How well do first-principles methods describe AgAl2OCl5 (Pbca)?

### Volume
| source | value | notes |
|---|---|---|
| r2SCAN | 25.29 Å³/atom | calculated |
| lab | 24.83 Å³/atom | diffraction |